{"compound": "MgSc2B6", "space_group": "P6/mmm", "method": "HSE06", "calculated band gap [eV]": 0.00}
{"compound": "W2SeS2Te", "space_group": "Cm", "system": "-0.5% uniaxial strain along [001]", "method": "rVV10", "remark": "without LO-TO splitting", "ω_max(Γ) [cm^-1]": 392}
{"compound": "Ga1 Sb3 Ti2", "space_group": "P-4m2", "method": "r2SCAN", "formation energy from the elements [eV atom⁻¹]": -0.42}
{"compound": "Heusler ScPd2In", "space_group": "Fm-3m", "method": "HSE06", "cell volume per atom [Å3/atom]": 17.5}
{"compound": "Br6 K1 V1", "space_group": "C2/m", "method": "HSE06", "formation energy from the elements [eV atom⁻¹]": -1.02}
{"compound": "Ag1 Cu1 In2 S2 Se2", "space_group": "P1", "method": "PBEsol0", "calculated Eg (direct) [eV]": 1.571}
{"compound": "Cr1 Fe3 Zr2", "space_group": "R-3m", "method": "LDA", "remark": "not the ground state; doubtful: it relaxed to a cell whose proportions differ from the given one's by over 8%", "electronic density of states near the Fermi level (within about 0.2 eV) [states/eV per atom]": 1.245, "spin polarization near the Fermi level [%]": -7.81, "highest spin magnetic moment among all atomic sites [μ_B]": 0.125}
{"compound": "Cd2 Mg1 Nd1", "space_group": "Fm-3m", "method": "HSE12", "calculated band gap [eV]": 0.00}
{"compound": "RaAl2Br6", "space_group": "R3", "system": "on the lattice of RaGa2Br6", "method": "HSEsol", "calculated band gap [eV]": 4.23}
{"compound": "Cd4SSe3", "space_group": "P3m1", "method": "HSE06", "calculated band gap [eV]": 1.63}
{"compound": "cubic mercuric telluride", "space_group": "F-43m", "system": "+1% equibiaxial strain in (110)", "method": "HSE06", "calculated band gap [eV]": 0.00, "observed": "unstrained HgTe (F-43m): band gap = 0 eV (a semimetal, at an unstated temperature)"}
{"compound": "Cr1 Ir3 Mn3 V1", "space_group": "P-6m2", "system": "uniaxial [11-20] strain of -2%", "method": "r2SCAN", "remark": "without LO-TO splitting", "ω_max(Γ) [cm^-1]": 285}
{"compound": "C2 N3 Ta4 V1", "space_group": "P3m1", "method": "r2SCAN", "electronic density of states near the Fermi level (within about 0.2 eV) [states/eV per atom]": 0.469}
{"compound": "Al1 B3 Ga1 N5", "space_group": "R3m", "system": "at 5 GPa", "method": "PET-OMAD-S (machine-learned potential)", "remark": "without LO-TO splitting", "ω_max(Γ) [cm^-1]": 1218}
{"compound": "Sc2 Sn1 Te4", "space_group": "R-3m", "method": "r2SCAN+rVV10", "D_calc [g/cc]": 5.550, "mean nearest-neighbor separation [Å]": 2.952, "unit cell dimension a [Å]": 4.223, "cell length c [Å]": 41.79, "mean distance d_avg of the 6 nearest atoms from the Sc site [Å]": 2.960}
{"compound": "Ga2AlNP2", "space_group": "Imm2", "system": "-3% biaxial strain in the (001) plane", "method": "r2SCAN", "maximum first-shell bond length around nitrogen [Å]": 2.072, "strain component in the direction normal to (001) [%]": 3.079}